First-principles data

Task: estimate the PET-OMat-S (machine-learned potential) result for InGaN2 (P-4m2).
Answer: Hill-averaged shear modulus G_H 76.26 GPa, Hill-averaged Young's modulus 193.6 GPa, elastic stiffness constant C11 260.5 GPa, elastic stiffness constant C12 47.24 GPa, elastic stiffness constant C13 109.4 GPa and elastic stiffness constant C33 208.2 GPa

Task: estimate the mBJ result for Pb2TiSnO6 (P4/mmm) (remark: doubtful).
Answer: hole effective mass (harmonic mean over directions) 0.595 m_0

Q: What does PBE+D3(BJ) give for AuCl (P4_2/ncm, #138)?
A: The crystal density is 7.841 g/cm^3 and the a is 4.278 Å.
Experiment gives AuCl (orthorhombic) a density of 7.6 g/cm³ (298 K).

Q: What does PET-OMat-S (machine-learned potential) give for GaAlN2 (P3m1, #156) (at 2.5 GPa)?
A: The atomic volume is 11.0 Å3/atom.

Task: estimate the rSCAN result for Pt (Fm-3m) (at 10 GPa).
Answer: atomic volume 14.8 Å3/atom
Experiment gives Pt (Fm-3m) at ambient pressure a volume of 15.09 Å³/atom (diffraction).

Q: What does PET-OMAD-S (machine-learned potential) give for 2H-CuInO2 (under uniaxial strain of +3% in the [0001] direction) (remark: without LO-TO splitting)?
A: The highest phonon wavenumber at q = 0 (without LO–TO splitting) is 658 cm-1.
In experiments on unstrained CuInO2 (3-layer polytype, R-3m), the highest zone-centre phonon is 678 cm⁻¹ (powder, Raman).

Task: estimate the PBEsol result for Nb4Zn3Al6Si3 (Pmm2) (+2% biaxial strain in the (010) plane, other dimensions held).
Answer: nearest-neighbor distance averaged over all atoms 2.648 Å, minimum first-shell coordination distance d_min of Zn 2.652 Å and maximum first-shell bond length around zinc 2.949 Å

Task: estimate the BLYP result for AuGaSeTe (R3m, #160).
Answer: formation energy per atom -0.23 eV atom⁻¹